First-principles data

Ba₂HfSe₄ (space group I4/mmm, tetragonal); SevenNet-l3i5 (machine-learned potential); frequency of the lowest Γ-point optical mode (negative values denote imaginary frequencies) 25.42 cm^-1
Sc₂TiN₃ (space group Immm, orthorhombic); GGA-PBEsol; frequency of the lowest Γ-point optical mode (negative values denote imaginary frequencies) 231.7 cm^-1
ZrAl2Si (space group I4/mmm); GGA-PBEsol; B_0 118 GPa
Co₃Si (space group P6₃/mmc, hexagonal), +1.2% uniaxial strain along [0001]; HSE; volume per atom 10.0 Å^3/atom
Hf3C2 (space group R-3m); r²SCAN; ρλ along the c-axis 23.47 10⁻¹⁶ Ω m²
Ag₂GaBSSe₃ (space group P1, triclinic); HSE; calculated band gap 2.17 eV
LaGaAl3 (space group I4mm); GGA-PBEsol; B_0 77 GPa
LaCu (space group Cmcm, orthorhombic); GGA-PBEsol (remark: without LO-TO splitting); highest-frequency Γ mode without LO–TO splitting 169 cm^-1
BaSi₂ (barium disilicide) (space group P6/mmm, hexagonal), -3% biaxial strain in the (11-20) plane; r²SCAN; lattice parameter a 4.057 Å; c lattice constant 4.962 Å; crystal density 4.416 g/cm³; ⟨d_NN⟩ 2.696 Å; shortest Ba–X distance (X in the first shell) 3.370 Å; longest center-to-vertex distance in the Ba coordination polyhedron 3.470 Å [experiment: unstrained BaSi2 (P6/mmm): a = 4.39, c = 4.83 Å (diffraction); unstrained BaSi2 (orthorhombic BaSi2 type, Pnma): density = 3.68 g/cm³]
Ga₂AlAsS₃ (space group Cm, monoclinic); DFT-LDA; m_e* 0.16 m0
AgAl5 (space group P-3m1); HSE; calculated band gap 0.00 eV
Ti₂Pd₂Ni₂InAl (space group P4̄m2, tetragonal), on the lattice of Ti2Pd2Au2InAl; DFT-LDA; electronic density of states near the Fermi level (within about 0.2 eV) 0.888 states/eV per atom